Calculated properties

Calculations on CuSbS2 (space group Pnma, orthorhombic) with Slack's formula on r²SCAN+D3's elastic constants yield a lattice thermal conductivity at 300 K from the Slack model of 3.1 W m⁻¹ K⁻¹. In the lab, it shows a thermal conductivity of 1.5 W/(m K) (300 K).

Calculations on TlAg5Mg6 (space group P4/mmm, tetragonal) with r2SCAN yield a net magnetization of 0.00 μ_B/atom.

Calculations on Zn2PI (space group Pna21) with HSE06 yield a calculated energy band gap of 2.90 eV.

With r2SCAN, we obtain for the (101) facet of BaTe4O9 (space group C2/c, monoclinic) a surface energy γ of 0.32 J/m².

Calculations on hexagonal Y3Ge5 (space group P-62c, hexagonal) with r2SCAN yield an ω_log (r2SCAN) of 14.3 meV and a r2SCAN-calculated λ × mean-squared phonon energy of 89 meV².

With r²SCAN with independent particles and HSE06's gap, we obtain for In2O3 (space group Pbcn) a polarization anisotropy of the absorption onset of 0.05 eV, a high-frequency dielectric constant ε_∞ in the independent-particle approximation of 4.22, a theoretical maximum solar cell efficiency for a film 500 nm thick of 4.6 % and an abs. coeff. (589 nm) of 0.00 per μm. Measurements on In2O3 (Ia-3) find an electronic permittivity of 3.95.

With Boltzmann equation in r²SCAN, we obtain for BaGeTeO6 (space group P312, trigonal) (temperature: 300) an average lattice thermal conductivity at 300 K (r2SCAN) of 8.27 W m⁻¹ K⁻¹, a smallest principal value of the lattice thermal conductivity tensor at 300 K from the Boltzmann transport equation with r²SCAN of 4.56 W m⁻¹ K⁻¹, a highest-to-lowest directional ratio of lattice thermal conductivity κ_l at 300 K obtained by solving the BTE with r2SCAN force constants of 2.22, a mean relative phonon linewidth at 300 K (BTE, r2SCAN) of 1.11 % and a fractional contribution of intermode tunnelling to κ_ph at T = 300 K from the phonon Boltzmann equation in r2SCAN of 2.18 %.

Calculations on LiInSe2 (space group Pna21) with an optimally tuned hybrid with spin-orbit coupling yield a calculated energy band gap of 3.12 eV. As measured, it has a band gap of 2.86 eV.

Calculations on monoclinic TaBiBa2O6 with r2SCAN yield a volume per atom of 15.8 Å3/atom.

With r2SCAN, we obtain for In2TeSe (space group P-6m2, hexagonal) a D_calc of 5.33 g/cc, an energy relative to competing phases of 20 meV per atom and a crystal binding energy relative to isolated atoms of 2.96 eV atom⁻¹.

With r2SCAN, we obtain for Ruddlesden–Popper Sr3Ti2O7 (space group I4/mmm) a phononic thermal conductivity κ_ph parallel to the crystallographic a axis at 300 K from the BTE at the r2SCAN level of 5.68 W m⁻¹ K⁻¹, a BTE-calculated b-direction phonon thermal conductivity κ_ph at 300 K in r2SCAN of 5.68 W m⁻¹ K⁻¹, a phonon thermal conductivity along the c axis at 300 K from r2SCAN Boltzmann transport calculations of 2.90 W m⁻¹ K⁻¹, a r2SCAN BTE mean free path Λ_50 at 50% thermal conductivity accumulation at 300 K of 3.2 nm, a mean κ_lat at 300 K with no phonon–isotope scattering (r2SCAN phonon BTE) of 4.76 W m⁻¹ K⁻¹ and a four-phonon scattering rate of heat-carrying phonons normalized to their total rate at 300 K (Boltzmann equation, r2SCAN functional) of 14.6 %.

With PBEsol, we obtain for pseudowollastonite-type SrGeO3 (space group C2/c, monoclinic) (temperature: 300) a lattice thermal conductivity κ_l parallel to c at T = 300 K from Boltzmann transport calculations with the PBEsol functional of 2.18 W m⁻¹ K⁻¹.

Calculations on Ba2NaO (space group Cmme, orthorhombic) with r²SCAN+rVV10 yield a volume per atom of 44.4 Å3/atom.

With G0W0@r²SCAN, we obtain for Re2Se3S (space group P-1, triclinic) an electron energy at the onset of rapid impact ionization from G0W0 of 3.56 eV, a one-shot GW band gap adopted for the impact-ionization rate calculation of 1.65 eV, an onset energy of fast impact ionization for holes (G0W0) of 3.7 eV and an electron lifetime τ(E_c + 15 eV) from G_0W_0 of 0.58 fs.

With Meep, on r²SCAN, we obtain for BiHf (space group Cmcm, orthorhombic) (gap: HSE06) a mask-induced best-focus difference between two pitches of 9.4 nm and a dense-line contrast of the mask of 92.0 %.

With r²SCAN+rVV10, we obtain for the (101) facet of CrAg2Cl6 (space group P-1, triclinic) a surface energy γ of 0.26 J/m².

With HSE06+D3, we obtain for ScHBr2 (space group P63/mmc) a calculated smallest direct band-gap energy E_g,dir of 3.72 eV, a D_calc of 4.64 g/cc and an energy relative to competing phases of -16 meV per atom.

Calculations on Mo2Si4O23P4 (space group P-1, triclinic) with Boltzmann equation in r²SCAN+U yield a wave-like tunneling fraction of the lattice thermal conductivity at 300 K from the Boltzmann transport equation with r2SCAN+U of 40.12 % and a mean phonon Γ/ω at 300 K (r2SCAN+U BTE) of 4.79 %.

Calculations on ZnCdSeS (space group R3m, rhombohedral) with r2SCAN yield a bulk elastic modulus of 62 GPa.

With r2SCAN, we obtain for L12 ScIr3 (space group Pm-3m) a D_calc of 17.17 g/cc, an energy relative to competing phases of 7 meV per atom, a crystal binding energy relative to isolated atoms of 6.99 eV atom⁻¹ and a DOS at E_F of 1.07 per eV per atom.

With r2SCAN, we obtain for ZnNi6Fe3 (space group P21/m, monoclinic) a D_calc of 8.72 g/cc, an energy relative to competing phases of 34 meV per atom, a crystal binding energy relative to isolated atoms of 4.45 eV atom⁻¹ and a DOS at E_F of 0.59 per eV per atom.

With Boltzmann equation in r²SCAN+rVV10, with Cd's mass set to 69.2, we obtain for CdGa4As4S (space group R3m) (temperature: 300, mass of: Cd, mass: 69.2) an off-diagonal share of the phonon thermal conductivity at 300 K from r2SCAN Boltzmann transport with one atomic species assigned a different mass of 0.72 %, a four-phonon contribution to the total scattering rate of heat-carrying phonons at 300 K with one element's mass modified (BTE, r2SCAN) of 14.1 %, a Λ_50 at 300 K (phonon BTE, r2SCAN, mass of one element changed) of 137.4 nm, a BTE-calculated LTC along the a axis at 300 K using r2SCAN with one element assigned a different mass of 22.44 W m⁻¹ K⁻¹, a r2SCAN lattice thermal conductivity κ_lat in the b direction at 300 K from the Boltzmann transport equation with one element's mass altered of 22.44 W m⁻¹ K⁻¹ and a c-axis lattice thermal conductivity at 300 K from the Boltzmann transport equation in r2SCAN with the atomic mass of one element altered of 13.01 W m⁻¹ K⁻¹.

With a fit to the RPA's screening (on r²SCAN's bands), we obtain for AlGaMgTe4 (space group I-4, tetragonal) a screening parameter μ of 1.12 Å⁻¹.

With r2SCAN, we obtain for GaZr4Ge7 (space group I-4m2, tetragonal) a formation enthalpy of -0.64 eV atom⁻¹.

Calculations on orthorhombic YLaO3 (space group Pnma, orthorhombic) (wavelength: 160, thickness: 2000, diameter: 50, bias: 3, gap: HSE06, bands: semilocal) with HSE06, with r²SCAN's spin-orbit correction yield a calculated bandgap of the photodiode absorber of 6.32 eV.

With r²SCAN+rVV10, we obtain for ZnCdTeSe (space group R3m, rhombohedral) a phononic thermal conductivity κ_ph parallel to the crystallographic a axis at 300 K from the BTE at the r2SCAN level of 6.97 W m⁻¹ K⁻¹, a BTE-calculated b-direction phonon thermal conductivity κ_ph at 300 K in r2SCAN of 6.97 W m⁻¹ K⁻¹, a phonon thermal conductivity along the c axis at 300 K from r2SCAN Boltzmann transport calculations of 6.23 W m⁻¹ K⁻¹, a r2SCAN BTE mean free path Λ_50 at 50% thermal conductivity accumulation at 300 K of 101.2 nm, a mean κ_lat at 300 K with no phonon–isotope scattering (r2SCAN phonon BTE) of 6.87 W m⁻¹ K⁻¹ and a four-phonon scattering rate of heat-carrying phonons normalized to their total rate at 300 K (Boltzmann equation, r2SCAN functional) of 21.2 %.

Calculations on Al10MgO16 (space group R3m, rhombohedral) with r2SCAN yield a maximum directional lattice thermal conductivity at 300 K from the Boltzmann transport equation with r2SCAN of 26.04 W m⁻¹ K⁻¹.

With r²SCAN, for the best-conducting or the mean polarisation, we obtain for W4Hf9S (space group P63/mmc, hexagonal) (remark: above a zero of ε1 at 0.60 eV that is too damped to count) an E_pl of the lowest plasmon mode (best-conducting or average polarization) of 20.62 eV.

Calculations on Sc2TeSe2 (space group Immm, orthorhombic) with r2SCAN yield a D_calc of 4.61 g/cc, an energy relative to competing phases of 28 meV per atom and a crystal binding energy relative to isolated atoms of 4.84 eV atom⁻¹.

With r2SCAN, we obtain for Ga6Pt5Dy3 (space group Pmmn, orthorhombic) a formation enthalpy of -1.06 eV atom⁻¹.

With r2SCAN, we obtain for W5Si3 (space group I4/mcm, tetragonal) a shear modulus of 137 GPa and a Young's modulus E of 354 GPa.

With Boltzmann equation in r²SCAN+U, we obtain for VScO3 (space group Ibca, orthorhombic) (temperature: 300) (remark: without scattering by spins) an isotropically averaged lattice contribution to the thermal conductivity at 300 K (DFT+U, r2SCAN functional) of 16.2 W m⁻¹ K⁻¹, a lattice thermal conductivity along the least conductive direction at 300 K (BTE, r2SCAN+U) of 15.03 W m⁻¹ K⁻¹ and a ratio of maximum to minimum directional lattice thermal conductivity at 300 K from the Boltzmann transport equation with r2SCAN+U of 1.11.